In experiments on CoPt3 (Pm-3m), a = 3.831 Å (ordered Cu3Au type).
Q: What does DFT (PBEsol) give for CoPt3 [Pm-3m]?
A: The lattice constant a is 3.831 Å.

Experimentally, Zn2MoO7Te (P21) has a volume of 14.14 Å³/atom (293 K, diffraction).
Q: What does rVV10 give for Zn₂MoO₇Te [P2₁]?
A: The volume is 15 Å³/atom.

When TiMgO3 (R-3) is measured, a = 5.054, c = 13.898 Å (ilmenite, ceramic, hexagonal setting, X-ray diffraction).
Q: What does revPBE+D3 give for geikielite (TiMgO₃) [R3̄]?
A: The lattice constant a is 5.060 Å and the lattice constant c is 13.854 Å.

Measurements on TaLiO3 (R3c) find a formation enthalpy of -1419.2 kJ/mol (hexagonal, 298 K).
Q: What does optB86b-vdW give for ferroelectric TaLiO₃ [R3c]?
A: The formation energy is -2.9 eV/atom.

In the lab, Cd2EuP2 (P-3m1) shows a saturation moment per atom of 1.38 μB (trigonal CaAl2Si2-type, 1.8 K, magnetometry).
Q: What does r2SCAN0 give for Cd₂EuP₂ [P3̄m1]?
A: The magnetic moment is 1.4 μB/atom.

Q: What does QSGW with the vertex give for Zn2P2S6 [C2/m] (on the r2SCAN+rVV10 structure)?
A: The calculated least direct gap is 4.09 eV.

In the lab, K2HgC4N4 (Fd-3m) shows a = 12.79 Å (H1_1 (spinel type), diffraction).
Q: What does MS2 give for spinel-type K₂HgC₄N₄?
A: The lattice constant a is 12.866 Å.

Measurements on Nb2C (Mo2C type, hexagonal, P63/mmc) find a formation enthalpy of -190 kJ/mol (298 K).
Task: estimate the vdW-DF3-opt2 result for alpha-Nb₂C [Pnma].
Answer: formation energy -0.6 eV/atom

In experiments on AlNi3 (Pm-3m), the Debye temperature is 360 K (X-ray diffraction).
Q: What does r2SCAN+D3 give for L12 AlNi₃?
A: The longitudinal speed of sound is 6.72 km/s, the transverse speed of sound is 3.69 km/s and the Debye temperature is 544 K.

Q: What does vdW-DF-cx give for covellite CuS [P6₃/mmc] (remark: the same as without the splitting, since it is a metal in vdW-DF-cx)?
A: The highest phonon at Γ with LO-TO splitting is 438 cm⁻¹.

Task: estimate the vdW-DF3-opt2 result for cadmium thiogallate (Ga₂CdS₄).
Answer: formation energy -0.7 eV/atom

As measured, Pr2O3 (P-3m1) has a formation enthalpy of -1810 kJ/mol (powder, 298 K, solution calorimetry).
Task: estimate the DFT (PBE) result for A-type Pr₂O₃.
Answer: formation energy -3.3 eV/atom